{"compound": "D03 Fe₃Si", "method": "DFT-PBE", "D(E) averaged from about 0.2 eV below to about 0.2 eV above EF [states/eV per atom]": 0.782, "mean magnitude of the group velocity on the Fermi surface [10⁵ m/s]": 2.404, "spin polarization P close to the Fermi level [%]": -2.98, "largest single-site spin moment (m_max) [μB]": 2.479, "measured": "ordered moment 2.4 μB (for Fe)"}